Simulation summary

PBEsol predicts that tetragonal B₇N₅P₂ (I4̄m2) has an electron effective mass of 0.81 m_e. r2SCAN gives GaSb (-3% (110) biaxial strain) a lowest optical phonon at the zone centre (negative if imaginary) of 228.8 cm⁻¹, a mean lattice thermal conductivity at 300 K of 37.53 W/(m K) and a mean lattice thermal conductivity at 300 K with a single isotope of each element of 38.67 W/(m K). Experiment gives unstrained GaSb (F-43m) a thermal conductivity of 32 W/(m K). rVV10 gives rhombohedral Pt₃Te₅Se (R3) a lowest optical phonon at the zone centre (negative if imaginary) of 77.37 cm⁻¹. PBEsol predicts that tetragonal TaAgAl₂ (P4/mmm) has a formation energy of -0.16 eV/atom. DSH predicts that tetragonal LiAgAl₂S₄ (I4̄) has a calculated band gap of 4.75 eV. LDA predicts that trigonal SrCd₂P₂ (P3̄m1) (at the lattice parameters of CaCd₂P₂) has a calculated smallest direct gap of 0.779 eV. When SrCd2P2 (P-3m1) is measured, the band gap is 1.29 eV (a direct gap, at 298 K, by photoluminescence, on a powder). vdW-DF3-opt2 gives tetragonal LaNiAl (P4/nmm) a density of states within about 0.2 eV of the Fermi level of 0.657 states/eV per atom. PBEsol gives monoclinic Al₆TeSe₅ (C2/m) a volume of 20.5 Å³/atom. HISS gives cubic BaSrGa₄O₈ (F4̄3m) (remark: doubtful: it includes the strain energy of another functional's geometry) an energy of mixing from SrGa2O4 and BaGa2O4 in the Fd-3m structure of 6.257 meV/atom. PBEsol+D3 predicts that Li3LuBr6 (R3) has a volume of 24.0 Å³/atom. PBEsol predicts that trigonal Cs₃F₂Cl (P3̄m1) has a static dielectric constant of 8.8. PBEsol gives MnF2Cl2 (P2/c) (at 4.5 GPa) a largest spin moment on one atom of 2.733 μB. PBEsol predicts that tetragonal AgLa₃Y₂ (P4/mmm) (remark: without LO-TO splitting) has a highest zone-center phonon of 112 cm-1. TM predicts that rhombohedral Cd₅S₂Se₂Te (R3m) has a formation energy of -0.49 eV/atom. LDA gives rhombohedral TaNbCo₃Ni (R3m) a density of states within about 0.2 eV of the Fermi level of 1.302 states/eV per atom. TM predicts that 3R-TaSe₂ (strained +4.5% in shear between [11̄00] and [112̄0]) has a density of states within about 0.2 eV of the Fermi level of 0.772 states/eV per atom and a mean Fermi velocity of 2.705 10⁵ m/s. HSE06 gives hexagonal Hf₄AgSnN₂ (P6̄m2) (remark: doubtful: it includes the strain energy of another functional's geometry) a formation energy of -0.97 eV/atom. HSE06 predicts that trigonal TiMo₃N₄ (P3̄m1) has a bulk modulus of 372 GPa. r2SCAN+D4 gives monoclinic Rb₂TeSOF₄ (Cm) (remark: doubtful) a hole mass (harmonic mean over directions) of 7.145 m_e. PBEsol+SOC predicts that HfSe (P-6m2) (on the lattice of TiSe) has a density of states within about 0.2 eV of the Fermi level of 0.080 states/eV per atom. MACE-MPA-0+D3(BJ) (machine-learned potential) gives antiperovskite Sr₃SnO (Pm3̄m) (+0.8% uniaxial deformation along [001]) a volume of 26.6 Å³/atom. HSE06+D3(BJ) gives tetragonal La₂O₂BrI (P4mm) a highest zone-centre vibration of the computed cell of 542.3 cm⁻¹. vdW-DF2 gives triclinic Mg₃CdZn₂Se₆ (P1) a hole mass (harmonic mean over directions) of 0.321 m_e and an energy of mixing from Mg2ZnSe3 and Cd2ZnSe3 in the Cc structure of 1.410 meV/atom. HSE06 predicts that InAl3P3Sb (Pmm2) has a calculated band gap of 1.53 eV. HSE06 predicts that cubic Mg₂HgGe (Fm3̄m) has a calculated band gap of 0.00 eV. HSE06 predicts that tetragonal Mg₃BN₃ (P4/mmm) (-1.5% (001) biaxial strain) has a calculated smallest direct gap of 1.743 eV, an energy relative to the unstrained cell of 4.582 meV/atom and a mean in-plane stress, positive in tension of -4.743 GPa. rVV10 predicts that trigonal ZrSn₂S₃Se₃ (P3m1) has a calculated band gap of 0.50 eV. PET-OMat-S (machine-learned potential) predicts that Al5AsSb4 (R3m) (+3% uniaxial strain along [1-100]) has a lowest optical phonon at the zone centre (negative if imaginary) of 37.81 cm⁻¹. r2SCAN predicts that rhombohedral BaTiO₃ (-0.8% (112̄0) biaxial strain) has a static dielectric constant of 46.1. Measurements on unstrained BaTiO3 (trigonal, R3m) find a static permittivity of 500 (173 to 203 K, approximate, below 1e8 Hz). PBEsol gives orthorhombic Al₂Ga₃N₅ (Imm2) a transverse speed of sound in a polycrystal of 4.696 km/s and an elastic Debye temperature of 698.6 K. r2SCAN gives monoclinic ScInTe₂ (C2/m) a volume of 30.9 Å³/atom. HSE06 gives orthorhombic Lu₂Pt₂Al (Immm) (at the lattice parameters of Lu₂Ni₂Al) a calculated band gap of 0.00 eV.